First-principles data

CuZn2GaTe4 in I-4 by HSE => theoretical minimum vertical gap between the valence and conduction bands 1.54 eV, theoretical band gap with SOC 1.28 eV
LaAg(IO3)4 in Cc by HSE => theoretical minimum vertical gap between the valence and conduction bands 3.99 eV, theoretical band gap with SOC 3.86 eV
MgB2O4 in Pbcn by HSE => theoretical minimum vertical gap between the valence and conduction bands 7.37 eV
Mg2Zn2Te3Se in C2 by HSE => theoretical minimum vertical gap between the valence and conduction bands 2.67 eV, theoretical band gap with SOC 2.42 eV
TlHoS2 in R-3m by HSE (remark: 4f levels left out) => theoretical minimum vertical gap between the valence and conduction bands 3.23 eV
ordered MgSe0.2S0.8 in I4/mmm by HSE => theoretical minimum vertical gap between the valence and conduction bands 3.66 eV
FeSi-type RuGe by HSE => theoretical minimum vertical gap between the valence and conduction bands 0.70 eV; vs expt.: band gap = 0.15 eV (B20 cubic, ceramic, electrical resistivity)
Ho(TeO3)Cl in Pnma by HSE (remark: 4f levels left out) => theoretical minimum vertical gap between the valence and conduction bands 5.21 eV
Ag16Cd7RuSi8O32 in P1 by HSE => theoretical minimum vertical gap between the valence and conduction bands 1.19 eV
β-Ni2As2O7 by r²SCAN+U => theoretical minimum vertical gap between the valence and conduction bands 3.64 eV
spinel Y2CdS4 in Fd-3m by HSE => theoretical minimum vertical gap between the valence and conduction bands 2.11 eV, theoretical band gap with SOC 2.07 eV
YBiTe3 in P21/m by r²SCAN+D4 => theoretical minimum vertical gap between the valence and conduction bands 1.50 eV
CdAl4As4S in Cm by HSE => theoretical minimum vertical gap between the valence and conduction bands 2.54 eV, theoretical band gap with SOC 2.34 eV
SrLa4Si3O13 in P-3 by HSE => theoretical minimum vertical gap between the valence and conduction bands 6.47 eV
rhodochrosite (MnCO3) by r²SCAN+U => theoretical minimum vertical gap between the valence and conduction bands 4.54 eV
La4N2Se3 in C2/c by HSE => theoretical minimum vertical gap between the valence and conduction bands 2.41 eV
BaIn2Sb4 in Pnma by HSE => theoretical minimum vertical gap between the valence and conduction bands 0.64 eV; vs expt.: band gap = 0.1 eV (approximate)
tetragonal PbTiO3 by HSE => theoretical minimum vertical gap between the valence and conduction bands 3.98 eV, theoretical band gap with SOC 3.04 eV
Tl2ZnF4 in I4/mmm by HSE => theoretical minimum vertical gap between the valence and conduction bands 4.71 eV, theoretical band gap with SOC 4.52 eV
BiTa7O19 in P-6c2 by HSE => theoretical minimum vertical gap between the valence and conduction bands 4.52 eV
Sr2SnO4 in P42/ncm by HSE => theoretical minimum vertical gap between the valence and conduction bands 4.64 eV, theoretical band gap with SOC 4.64 eV, crystallographic density D_x 5.73 g/cm3, ΔE vs. competing phases -13 meV per atom; vs expt.: Sr2SnO4 (Cmce): optical gap = 4.6 eV (roughly, at an unstated temperature, by optical absorption)
GaV3O9 in C2/c by HSE => theoretical minimum vertical gap between the valence and conduction bands 4.14 eV, crystallographic density D_x 3.08 g/cm3, ΔE vs. competing phases -20 meV per atom
MgSn(BO3)2 in R-3 by HSE => theoretical minimum vertical gap between the valence and conduction bands 5.93 eV, theoretical band gap with SOC 5.84 eV
Gd3YO6 in R-3 by HSE => theoretical minimum vertical gap between the valence and conduction bands 5.55 eV